Calculated properties

Formula, Symmetry, System, Method, Remark, Result, measured
SrRh₂P₂, "I4/mmm, #139", -, PBE, -, D_calc 6.326 g/cc; mean nearest-neighbour distance 2.544 Å; unit-cell edge length a 3.960 Å; c-axis length 11.90 Å; average Sr-site bond length (20 nearest neighbors) 3.528 Å, "a = 3.937, c = 11.715 Å (single crystal, 297.9 K, single-crystal X-ray diffraction)"
α-Zr, -, -, PBEsol, -, N(E) within ~0.2 eV of EF 1.055 states/eV per atom; direction-averaged Drude plasma frequency 4.174 eV; ab-plane unscreened plasma frequency 3.998 eV; c-axis Drude plasma frequency 4.507 eV; ρ0λ averaged over transport directions 12.30 10⁻¹⁶ Ω m²; in-plane ρλ product 14.74 10⁻¹⁶ Ω m², -
PbGe2SiO8, C2, -0.5% uniaxial strain along [100], PBE, -, unit-cell edge length a 7.050 Å; lattice constant b 7.105 Å; c-axis length 7.776 Å; D_calc 4.336 g/cc; mean nearest-neighbour distance 1.751 Å; shortest Si–neighbor distance in the first coordination shell 1.648 Å, -
L10 NiFe, P4/mmm, -2% biaxial strain in the (001) plane, SevenNet-l3i5 (machine-learned potential), -, volume 11.1 Å³ per atom, unstrained NiFe (P4/mmm): volume = 11.49 Å³/atom (diffraction)
Mn₂SbPSe₆, "R3, #146", -, rVV10, -, volume 24.3 Å³ per atom, -
PbHfO3, Amm2, +1.2% biaxial strain in the (100) plane, PBEsol, -, theoretical electronic band gap 2.60 eV, "unstrained PbHfO3 (perovskite, Pbam): band gap = 3.4 eV (optical measurement)"
La2FeAlO6, P4/mmm, -, SevenNet-l3i5 (machine-learned potential), -, B0 102 GPa, -
B₂PN, -, "ultrathin sheet, uniaxial ε = +1.6% along the shortest lattice translation", LAK, -, IP 5.37 eV, -
HfZrSnGeO₈, "Pm, #6", uniaxially strained by -0.5% along [001], HSE06@PBE, -, theoretical electronic band gap 3.87 eV, -
Zn₄SeS₃, "P-43m, #215", -, PBEsol, doubtful: two programs disagree under PBEsol, polarization-averaged long-wavelength refractive index 2.527, -
GaAlAsP, "Pm, #6", uniaxially strained by -4.5% along [010], PBEsol, -, "hole conductivity effective mass (directional harmonic mean) 0.221 m_e; strain energy Es 17.84 meV/atom; σ (uniaxial, tension positive) -5.955 GPa", -
InGaN₂, "P3m1, #156", (0001) in-plane biaxial strain of +0.75%, HSE06@PBE, -, theoretical electronic band gap 1.46 eV, "In0.5Ga0.5N (alloy, wurtzite, P63mc): band gap = 1.75 eV (film, 295 K, optical absorption)"